First-principles data

At the DFT-r2SCAN level, CrB-type NbB (Cmcm) (-0.8% biaxial strain in the (001) plane) shows a first-shell B bond distance (max.) of 1.891 Å and a lattice strain perpendicular to the (001) planes of 0.418 %. At the rev-vdW-DF2 level, Ga1 Sb1 (+3.6% shear strain between [001] and [110]) (remark: without LO-TO splitting) shows a maximum zone-center phonon frequency (no LO-TO splitting) of 215 cm-1. In experiments on unstrained Ga1 Sb1 (zinc blende, F-43m), the highest zone-centre phonon is 225.6 cm⁻¹ (Raman scattering).